Computed values

GGA-PBEsol run on KLuO2 in P63/mmc (remark: without LO-TO splitting) finished: ω_max(Γ) = 499 cm^-1
rVV10 run on C6H6Br2N2O in P-1 finished: mean atomic volume = 11.8 Å^3/atom
r²SCAN run on MnCdAl₂ in I4/mmm, using the MnGaAl₂ cell parameters finished: DOS within ~0.2 eV of EF = 0.491 states/eV per atom, ⟨vF⟩ = 3.906 10⁵ m/s, near-EF spin polarization = -41.14 %, largest on-site spin moment = 2.317 μ_B
LAK run on BaSiN2 in I-42d finished: mean atomic volume = 14.7 Å^3/atom [experimental value: BaSiN2 (Cmce): volume = 15.09 Å³/atom (150 K, diffraction)]